Within DFT (r2SCAN), Se substituting for S (next to 2 Cu and 2 Zr) in a sheet of Cu2ZrS3 (1 in 18) is found to have a VBM depth below vacuum of 5.45 eV.
Within DFT (PBEsol), ordered BaSe1.5S0.5 (space group No. 1) is found to have a Hill-averaged shear modulus GH of 10.32 GPa, a Hill-averaged Young's modulus of 28.34 GPa and an isotropic Poisson ratio (VRH) of 0.372.
Within DFT (r2SCAN), RaPtCl6 (space group R-3m) is found to have a mean atomic volume of 26.7 Å3/atom.
A (100)-oriented surface of K2NiF4-type Cs2AgF4 (space group No. 139) (11.1 Å slab) was studied in DFT (r2SCAN), where its mean distance to the closest neighbouring atom equals 2.393 Å, its z_max − z_min of the slab's atomic positions equals 8.893 Å and its separation of the closest pair of atoms equals 2.032 Å.
Within mBEEF, the (110) surface of SnSe (space group I4/mmm) (12.1 Å film) is found to have an electron affinity χ of 4.16 eV. As measured, SnSe (orthorhombic (GeS-type, Pnma)) has an electron affinity of 4.03 eV ((100) face, photoemission plus optical absorption).
ScTi2VO6 (space group No. 146) was studied in DFT (r2SCAN) (remark: doubtful: the cells may be in different spin or electronic states, so their differences needn't come from the stated change), where its density of electronic states g(E) within roughly 0.4 eV on either side of the Fermi level equals 0.456 states/eV per atom and its spin polarization near the Fermi level equals 62.81 %.
Sr6S5Se (space group C2/m) was studied in DFT (r2SCAN) (remark: doubtful), where its conduction-band effective mass equals 0.41 m_e.
Within DFT (LDA), a (110)-oriented surface of Sc2In3 (space group No. 83) (10.0 Å slab) is found to have an electron work function of 3.66 eV.
Within HISS, a (100) film of Na3H2I (~9 Å thick, indexed on the ordered crystal's axes, outermost Na replaced by K) is found to have a computed band gap of 4.24 eV.
Within DFT (r2SCAN), Cs2SnCl6 (cesium hexachlorostannate(IV)) (space group No. 164) is found to have a conduction-band effective mass of 0.79 m_e.
The point defect Li_Pd (site 1 of 3) in La4Pd3Ag (space group No. 25) (1 of 12 replaced) was studied in hybrid DFT (HSE06), where its density of electronic states g(E) within roughly 0.4 eV on either side of the Fermi level equals 0.685 states/eV per atom.
Within DFT (r2SCAN), a neutral Cr interstitial in CrVP2O8F2 (space group P-1) (28-atom cell, from the pure elements) (remark: doubtful: it includes the strain energy of another functional's geometry) is found to have an E_form of -3.99 eV.